| compound | symmetry | case | experimental value | theory | remark | result |
|---|---|---|---|---|---|---|
| Sr2CaLaIr | P4/mmm | - | - | revTPSS | - | formation energy -0.10 eV/atom |
| La₄Ti₃O₁₂ | R3̄, #148 | +2.25% equibiaxial strain in (0001), other strain components zero | unstrained La4Ti3O12 (R-3): band gap = 3.9 eV (powder, diffuse reflectance) | DFT (PBEsol) | - | calculated band gap 2.87 eV |
| KSnH | Ama2, #40 | under biaxial strain of -2% in the (001) plane | - | r2SCAN meta-GGA | - | energy relative to the unstrained cell 2.710 meV/atom; mean in-plane stress, positive in tension -0.792 GPa |
| alpha-PbO2-type germanium oxide | Pbcn, #60 | [001]–[010] shear strain: +1.8% | unstrained GeO2 (rutile-type, P42/mnm): highest zone-centre phonon = 873 cm⁻¹ (300 K, micro-Raman spectroscopy) | DFT (PBEsol) | without LO-TO splitting | highest zone-center phonon 785 cm-1 |
| ordered Ba₀.₅Ca₀.₅InAs₀.₅P₀.₅ | C2/m, #12 | same cell size and shape as BaCaAg₂AsP | - | r2SCAN meta-GGA | - | lowest optical phonon at the zone centre (negative if imaginary) 16.26 cm⁻¹ |
| ordered Zr₀.₅Ti₀.₅B₂ | P6/mmm, #191 | - | - | DFT (PBEsol) | - | volume 9.2 Å³/atom |
| AgIrS₂ | R3̄m, #166 | - | - | MACE-MPA-0 (machine-learned potential) | - | elastic constant C44 7.42 GPa; Poisson's ratio (Hill average) 0.383 |
| MgP₄ (magnesium tetraphosphide) | P2₁/c, #14 | at p = 2.5 GPa | MgP4 (P21/c) at ambient pressure: volume = 19.46 Å³/atom (diffraction) | DFT (PBEsol) | - | volume 18.6 Å³/atom |
| InGa4Al2As7 | R3m | - | - | PET-OMat-S (machine-learned potential) | - | shear modulus (Hill average) 35.74 GPa; Young's modulus (Hill average) 89.25 GPa; elastic constant C11 112.2 GPa; elastic constant C12 34.91 GPa; elastic constant C13 28.71 GPa; elastic constant C33 123.3 GPa |
| IrRh₂Al₃ | Cmmm, #65 | - | - | DFT-LDA | - | density of states within about 0.2 eV of the Fermi level 0.340 states/eV per atom |
| SrRhSn | P4/nmm, #129 | +1% uniaxial deformation along [110] | - | PBEsol+DMFT | - | largest lasting moment of a d shell in the paramagnet 0.110 μB; largest instantaneous moment of a d shell 1.124 μB; mass enhancement of the quasiparticles 1.093 |
| CdRhPdZn | F4̄3m, #216 | same cell size and shape as MgRhPdZn | - | HSE06 hybrid DFT | without LO-TO splitting | highest zone-center phonon 222 cm-1 |
| La3YLu2Sb3Bi3 | Cm | - | - | DFT (PBEsol) | - | formation energy -1.05 eV/atom |
| AlTlBi₂ | I4̄2d, #122 | - | - | SevenNet-0 (machine-learned potential) | - | formation energy 0.12 eV/atom |
| MnNi₃S₄ | P4̄3m, #215 | - | - | optB88-vdW | - | formation energy -0.63 eV/atom |
| MgY2SiN4 | I-42m | - | - | r²SCAN+D3(BJ)-ATM | - | static dielectric constant 12.1 |
| Ag₂ZnGeS₄ | I4̄2m, #121 | - | - | PET-MAD-S 1.6 (machine-learned potential) | - | shear modulus (Hill average) 19.61 GPa; Young's modulus (Hill average) 53.09 GPa; elastic constant C11 71.04 GPa; elastic constant C12 52.69 GPa; elastic constant C13 51.64 GPa; elastic constant C33 93.24 GPa |
| BaHSCl | P6₃mc, #186 | - | - | r2SCAN meta-GGA | - | density 3.240 g/cm³; mean distance to the nearest neighbour 2.241 Å; lattice constant a 5.222 Å; lattice constant c 8.933 Å; mean distance from the Cl site to its 13 nearest neighbours 3.457 Å |
| InGa₂N₂As | P3m1, #156 | +3.6% equibiaxial strain in (101̄0), other strain components zero | - | r²SCAN+SOC | - | density of states within about 0.2 eV of the Fermi level 0.101 states/eV per atom |
| Ba6Sr2MgCa3 | Imm2 | - | - | PET-OMAD-S (machine-learned potential) | - | formation energy 0.03 eV/atom |
| SrZrP₂O₈ | C2/m, #12 | - | - | PBE0+SOC | - | calculated band gap 6.74 eV |
| SrPbSn₂O₆ | R3, #146 | - | - | optB88-vdW | doubtful: the cell and its end members may not have kept one structure | energy of mixing from PbSnO3 and SrSnO3 in the R-3 structure 1.238 meV/atom |
| rhombohedral KNbO3 | R3m | +0.75% uniaxial strain along [1-100] | - | HSE06 hybrid DFT | doubtful: the cells may differ in a second way, such as a distortion that only some of them made, so their differences needn't come from the stated change | calculated band gap 3.62 eV |
| Y₃GaAl₂N₆ | P3m1, #156 | - | - | r2SCAN meta-GGA | without LO-TO splitting | highest zone-center phonon 806 cm-1 |